First-principles data

| Compound | Symmetry | Case | Functional | V/N [Å³ per atom] | experiment |
|---|---|---|---|---|---|
| MoO₃-II | - | +1% uniaxial deformation along [010] | rev-vdW-DF2 | 12.8 | unstrained MoO3 (Pnma): volume 12.69 Å³/atom (diffraction) |
| WGeSiO₆ | No. 3 | -1.5% uniaxial deformation along [001] | PBE | 16.4 | - |
| hexagonal CsMgCl3 | P63/mmc | - | PET-OMat-S (machine-learned potential) | 30.2 | - |
| SrScSn2Si2 | Amm2 | -0.5% biaxial strain in the (001) plane | PET-OMat-S (machine-learned potential) | 23.7 | - |
| Ga₅AlSb₆ | No. 156 | - | SevenNet-0+D3(BJ) (machine-learned potential) | 28.8 | - |
| In₂AlSb₃ | No. 20 | - | r²SCAN | 33.1 | - |
| Ga₆AlN₇ | No. 12 | under biaxial strain of +1% in the (100) plane | r²SCAN | 9.3 | - |
| MoSSe | No. 8 | at a pressure of 0.5 GPa | PET-OMAD-S+D3(BJ) (machine-learned potential) | 17.4 | - |
| ZrSiO₄ | No. 123 | - | r²SCAN | 9.5 | ZrSiO4 (I41/amd): volume 10.95 Å³/atom (diffraction) |
| wurtzite CdSe | No. 186 | - | SCAN | 28.8 | volume 28.05 Å³/atom (diffraction) |
| Fe₄Co₅Ni | No. 123 | +1.5% uniaxial deformation along [100] | PET-OMat-S (machine-learned potential) | 11.4 | - |
| A-type La₂O₃ | - | under biaxial strain of -2% in the (0001) plane | PBEsol | 15.7 | unstrained La2O3 (Ia-3): volume 18.62 Å³/atom (diffraction) |
| Sr₂TiNbSe₆ | No. 164 | - | PBE | 25.8 | - |
| Sr₂ZrN₂F₂ | No. 139 | at a pressure of 10 GPa | PBEsol | 15.2 | - |
| LiPtCu | No. 74 | - | PBEsol | 14.6 | - |
| ordered In₀.₂₅Ga₀.₂₅Al₀.₅P | No. 6 | - | PBE | 22.1 | - |